B6Ba2H4O13 (P2_1) by DFT (r2SCAN) -> formation enthalpy -2.43 eV atom⁻¹
Li2B4O7 (I41cd) by r²SCAN0 -> average volume per atom 8.8 Å^3/atom; vs expt.: volume = 8.85 Å³/atom (diffraction)
green phase Y-211 by PBE0 (remark: in its own antiferromagnetic order) -> net magnetization 0.00 μ_B/atom
Ba2BiFeS5 (Pnma) by PBE0 -> local spin moment on Fe 3.68 Bohr magnetons; vs expt.: ordered moment = 3.78 μB (for Fe, at a low temperature, by neutron diffraction, on a powder)
AgAuTe4 (P2/c) by rev-vdW-DF2 -> formation enthalpy -0.06 eV atom⁻¹
hexagonal trisodium antimonide (P6_3/mmc), r2SCAN+rVV10 optimized structure by PBE0 -> theoretical lowest direct bandgap 1.60 eV; vs expt.: band gap = 1.1 eV (hexagonal, Na3As type, n-type)
Bi2Pb3S6 (Cmcm) by DFT (r2SCAN) -> K_0 48 GPa
HoNiSb (F-43m) by HSEsol -> a-axis lattice constant 6.218 angstrom; vs expt.: a = 6.29 Å (diffraction)
smithsonite (zinc(II) carbonate) by vdW-DF3-opt2, Reuss's bound, as under hydrostatic pressure -> K_0 122 GPa; vs expt.: bulk modulus = 124 GPa (compression equation of state)
C14 Mn2Nb by SCAN -> formation enthalpy -0.05 eV atom⁻¹; vs expt.: formation enthalpy = -45.04 kJ/mol (C14 Laves, MgZn2-type, 298 K, drop isoperibolic calorimetry in Ni bath)
PbF2 (plumbous fluoride) (Fm-3m) by DFT (PBE) -> average volume per atom 18.0 Å^3/atom; vs expt.: volume = 18.02 Å³/atom (diffraction)
As2Mn2Zn (P-3m1) by HSE06+D3 (remark: D3 may have made this false) -> theoretical band gap E_g 1.06 eV
rock-salt barium monosulfide (Fm-3m) by rev-vdW-DF2 -> theoretical band gap E_g 2.12 eV; vs expt.: band gap = 3.78 eV
beta-BiKSe2, r2SCAN+rVV10 optimized structure by DD-r²SCANH with spin-orbit coupling -> theoretical band gap E_g 1.41 eV; vs expt.: band gap = 1.09 eV (powder, diffuse reflectance)
wurtzite aluminium nitride by r²SCAN+rVV10 -> theoretical band gap E_g 4.87 eV; vs expt.: band gap = 6.2 eV (wurtzite, 298 K)
B1 chromium(III) nitride by PBE0 -> average volume per atom 8.9 Å^3/atom; vs expt.: volume = 8.92 Å³/atom (diffraction)
pyrite-type osmium(IV) sulfide (Pa-3), single point on the r2SCAN geometry by evGW0 -> theoretical lowest direct bandgap 0.79 eV
rhombohedral titanous fluoride by DFT (r2SCAN) -> formation enthalpy -3.67 eV atom⁻¹; vs expt.: formation enthalpy = -343.1 kcal/mol (298 K)
GeIn2Li2Se6 (Cc) by DFT (PBE) -> theoretical band gap E_g 1.17 eV; vs expt.: band gap = 2.3 eV
pyrite-type manganese ditelluride by RPBE -> average volume per atom 28.2 Å^3/atom; vs expt.: volume = 27.89 Å³/atom (diffraction)
PbCuAsS3 (Pmn21) by BLYP (remark: of the electrons alone, at long wavelengths) -> index of refraction (n) 2.83, birefringence Δn 0.152
sinoite (disilicon dinitride oxide) by PBEsol, Reuss's bound at 300 K, on the crystal relaxed again in that -> K_0 130 GPa
tetragonal thallium monosulfide (I4/mcm), r2SCAN+rVV10 optimized structure by G0W0 from r²SCAN -> theoretical band gap E_g 1.34 eV; vs expt.: band gap = 0.96 eV (single crystal, thermal gap from intrinsic conductivity normal to the cleavage plane)
rock-salt SrSe (Fm-3m), on the r2SCAN+rVV10 structure by AFQMC, under hydrostatic pressure (remark: in a supercell of 8 atoms, carried to the infinite crystal by the RPA) -> K_0 46 GPa; vs expt.: bulk modulus = 45 GPa